Simulation summary

Compound & Space group & Case & Method & Remark & Highest Γ-point phonon frequency [1/cm] & measured \\
\hline
CeO & Fm-3m & - & r²SCAN & without LO-TO splitting & 360 & - \\
Ga$_{2}$O$_{2}$Se & #139 & - & LDA & without LO-TO splitting & 652 & - \\
Y$_{2}$AlN$_{3}$ (yttrium aluminum nitride) & #164 & 3 GPa & GGA-PBE & without LO-TO splitting & 626 & - \\
NbSi$_{2}$C$_{3}$ & #119 & - & PET-OMat-S (machine-learned potential) & without LO-TO splitting & 765 & - \\
Ta$_{2}$Nb$_{3}$C$_{5}$ (tantalum niobium carbide) & #12 & - & SevenNet-l3i5 (machine-learned potential) & without LO-TO splitting & 640 & - \\
MnNbP$_{2}$ (manganese niobium phosphide) & #164 & - & PET-OMat-S (machine-learned potential) & without LO-TO splitting & 355 & - \\
La$_{2}$ZnP$_{2}$Te & #187 & (0001) in-plane biaxial strain of +0.75% & PET-MAD-S 1.6 (machine-learned potential) & without LO-TO splitting & 417 & - \\
La$_{2}$ScFeO$_{6}$ (lanthanum scandium iron oxide) & #123 & - & SevenNet-l3i5 (machine-learned potential) & without LO-TO splitting & 713 & - \\
intermetallic Au$_{2}$NiSn & #225 & - & GGA-PBEsol & without LO-TO splitting & 146 & - \\
TiSi$_{3}$Ge$_{4}$ & #215 & - & GGA-PBEsol & without LO-TO splitting & 366 & - \\
lithium fluoride (LiF) & #216 & - & GGA-PBE & without LO-TO splitting & 414 & LiF (Fm-3m): highest zone-centre phonon 305.2 cm⁻¹ \\
InCu$_{7}$O$_{4}$ (indium copper oxide) & #12 & -3% (001) biaxial strain, out-of-plane dimension fixed & r²SCAN & without LO-TO splitting & 703 & - \\
barium monosilicide (BaSi) & #63 & - & GGA-PBEsol & without LO-TO splitting & 351 & - \\
BaCaSn$_{2}$O$_{6}$ (barium calcium tin oxide) & #38 & lattice fixed to that of BaCaTi$_{2}$O$_{6}$ & r²SCAN & without LO-TO splitting & 969 & - \\
magnesium germanium nitride (MgGeN$_{2}$) & #156 & - & GGA-PBE & without LO-TO splitting & 791 & - \\
ZnSiCl$_{6}$ & #148 & - & MACE-MPA-0 (machine-learned potential) & without LO-TO splitting & 323 & - \\
SnSiC$_{2}$ & #115 & - & MACE-MPA-0 (machine-learned potential) & without LO-TO splitting & 637 & - \\
CsCl-type AgY & - & - & GGA-PBE & without LO-TO splitting & 117 & - \\
Sr2Mn2ZnSn3 & I4mm & - & SevenNet-0 (machine-learned potential) & without LO-TO splitting & 202 & - \\
CdZnO2 & R3m & - & PET-OMat-S (machine-learned potential) & without LO-TO splitting & 515 & - \\
In$_{3}$GaP$_{4}$ (indium gallium phosphide) & #215 & under uniaxial strain of -2% in the [110] direction & GGA-PBE & without LO-TO splitting & 322 & - \\
rock-salt CaO & Fm-3m & +2% biaxial strain in the (001) plane & PBEsol+D4 & without LO-TO splitting & 309 & unstrained CaO (Fm-3m): highest zone-centre phonon 295 cm⁻¹ (infrared dielectric response) \\
columbite titanium(IV) oxide & - & under uniaxial strain of +1% in the [001] direction & vdW-DF-C09 & without LO-TO splitting & 813 & unstrained TiO2 (rutile, P42/mnm): highest zone-centre phonon 826 cm⁻¹ (Raman-active B2g mode) \\
PtNi$_{3}$Si$_{8}$ (platinum nickel silicide) & #65 & - & PET-OMat-S (machine-learned potential) & without LO-TO splitting & 393 & - \\
Ga2PAs & P3m1 & +3% shear strain between [11-20] and [1-100] & GGA-PBEsol & without LO-TO splitting & 350 & - \\
boron nitride (BN) & - & 2D sheet, +0.75% in-plane biaxial strain & MS2 & without LO-TO splitting & 1345 & - \\
clausthalite (lead monoselenide) & - & - & r2SCAN+rVV10 & without LO-TO splitting & 53 & zone-centre TO phonon 44 cm⁻¹ (300 K) \\
titanium(II) selenide (TiSe) & #194 & (0001) in-plane biaxial strain of -1.2% & GGA-PBEsol & without LO-TO splitting & 273 & - \\
barium zirconium oxide (BaZrO$_{3}$) & #140 & - & rigid-ion Morse (force field) & doubtful: the result may have an error that comes from the set-up or the analysis; without LO-TO splitting & 815 & BaZrO3 (cubic perovskite, Pm-3m): highest zone-centre phonon 520 cm⁻¹ (ceramic, IR spectroscopy) \\
HgCdSeTe & #119 & - & Stillinger-Weber (force field) & without LO-TO splitting & 229 & - \\
Na$_{2}$PtO$_{2}$ (sodium platinum oxide) & #71 & (001) in-plane biaxial strain of +2.4% & LDA & without LO-TO splitting & 562 & - \\
hafnium(III) nitride (HfN) & #225 & 9 GPa & LAK & without LO-TO splitting & 517 & - \\